DFT (r2SCAN) predicts that alpha-PdTi ((100) plane strained biaxially by +2.4%, remaining dimensions unchanged) has a lowest optical-branch frequency at the BZ center (negative for an imaginary mode) of 71.60 1/cm.
hybrid DFT (HSE06) gives tetragonal AlMnPb in I4mm (remark: doubtful: it relaxed to a cell whose proportions differ from the given one's by over 8%) a lowest optical-branch frequency at the BZ center (negative for an imaginary mode) of 48.44 1/cm.
rVV10 gives trigonal HfPt3S8 in P-3m1 a lowest optical-branch frequency at the BZ center (negative for an imaginary mode) of 22.08 1/cm.
DFT-PBEsol predicts that tetragonal FrInO2 in I-42d (+2% [100] uniaxial strain, lateral dimensions fixed) has a lowest optical-branch frequency at the BZ center (negative for an imaginary mode) of 52.63 1/cm, an average electronic part of the relative permittivity of 4.215 and a zero-frequency electronic refractive index (directional average) of 2.053.
DFT-PBEsol gives monoclinic AlGaN2 in Cm (+2.25% [100] uniaxial strain, lateral dimensions fixed) a lowest optical-branch frequency at the BZ center (negative for an imaginary mode) of 151.7 1/cm, an average electronic part of the relative permittivity of 5.256 and a zero-frequency electronic refractive index (directional average) of 2.293. When Al0.5Ga0.5N (alloy, P63mc) is measured, the electronic permittivity is 4.4 (film, in the basal plane, infrared ellipsometry).
PET-MAD-S 1.6 (machine-learned potential) predicts that PdAg5 in Cmmm (+0.8% biaxial strain in the (100) plane) has a lowest optical-branch frequency at the BZ center (negative for an imaginary mode) of 84.89 1/cm.
r²SCAN+rVV10 gives Ti3S5Se in Cm a lowest optical-branch frequency at the BZ center (negative for an imaginary mode) of 76.10 1/cm.
DFT (r2SCAN) predicts that rhombohedral Ba3S4Sr in R-3m has a lowest optical-branch frequency at the BZ center (negative for an imaginary mode) of 55.32 1/cm, an average electronic part of the relative permittivity of 4.372, a zero-frequency electronic refractive index (directional average) of 2.091 and a signed birefringence (n_ε − n_ω) of 0.003.
DFT (r2SCAN) gives tetragonal Co2FeRh in I-4m2 (under 4 GPa pressure) a lowest optical-branch frequency at the BZ center (negative for an imaginary mode) of 176.1 1/cm.
DFT (r2SCAN) gives orthorhombic Ag5Cu in Pmmm a lowest optical-branch frequency at the BZ center (negative for an imaginary mode) of 45.35 1/cm.
PET-OMat-S (machine-learned potential) gives tetragonal BInTaTi2 in P4/mmm a lowest optical-branch frequency at the BZ center (negative for an imaginary mode) of 104.0 1/cm.
DFT-PBEsol predicts that Cu2ZnI4 in I-42m (+2% uniaxial strain along [100]) has a lowest optical-branch frequency at the BZ center (negative for an imaginary mode) of 49.99 1/cm, an average electronic part of the relative permittivity of 5.792 and a zero-frequency electronic refractive index (directional average) of 2.407.
r²SCAN+D3(BJ)-ATM gives orthorhombic Al2PSb in Pmc2_1 (uniaxially strained by +1.2% along [001]) a lowest optical-branch frequency at the BZ center (negative for an imaginary mode) of 58.54 1/cm.
DFT (LDA) gives PbGe in C2/m (at 2 GPa) a lowest optical-branch frequency at the BZ center (negative for an imaginary mode) of 27.79 1/cm.
MACE-MPA-0 (machine-learned potential) gives orthorhombic CuNiRuTa in Pmmm a lowest optical-branch frequency at the BZ center (negative for an imaginary mode) of 109.0 1/cm.
PET-OMat-S (machine-learned potential) gives cubic CoMo6Ru in Pm-3 a lowest optical-branch frequency at the BZ center (negative for an imaginary mode) of 130.9 1/cm.